CuAu-ordered InGaP$_{2}$ (P$\bar{4}$m2); PBE; D$_{calc}$: 4.346 g/cm^3; mean nearest-neighbour distance: 2.449 Å; a-axis length: 4.042 Å; unit cell dimension c: 5.766 Å; mean distance d$_{avg}$ of the 4 nearest atoms from the Ga site: 2.415 Å
Hg$_{6}$S$_{5}$Se (P3m1); LDA; bulk modulus K: 65 GPa
CdMg$_{3}$O$_{4}$ (Pm); HSE06; calculated band gap: 3.28 eV
NbMoN2 (P-6m2); LDA; mean density of states in a window of roughly ±0.2 eV centred on E$_{F}$: 0.384 states/eV per atom
SrSnO$_{2}$ (R3m); GW (G₀W₀@PBE); calculated lowest direct band-gap energy E$_{dir}$: 3.181 eV
quartz-type GeO$_{2}$, +2% biaxial strain in the (10-10) plane; mBJ; m$_{e}$*: 0.56 m0
MoNi (P4/mmm); r2SCAN (remark: without LO-TO splitting); highest Γ-point phonon frequency: 244 cm⁻¹
Fe$_{5}$Mn$_{3}$ (Im$\bar{3}$m); PBE; calculated band gap: 0.00 eV
GeSi$_{4}$ (R3m), +2% biaxial strain in the (10-10) plane; GFN1-xTB (tight binding) (remark: doubtful: the gap is so narrow that the bands may be inverted); hole effective mass m$_{h}$* harmonically averaged over directions: 0.278 m0
ZrNbN2 (P4/mmm); RPBE; mean atomic volume: 11.7 Å³/atom
Bi$_{4}$Si$_{3}$O$_{12}$ (I$\bar{4}$3d); MACE-MPA-0 (machine-learned potential); mean atomic volume: 14.9 Å³/atom [experimental value: volume = 14.28 Å³/atom (diffraction)]
Sr$_{2}$IrNiO$_{6}$ (I4/m); PBE+U; a-axis length: 5.587 Å; unit cell dimension c: 8.075 Å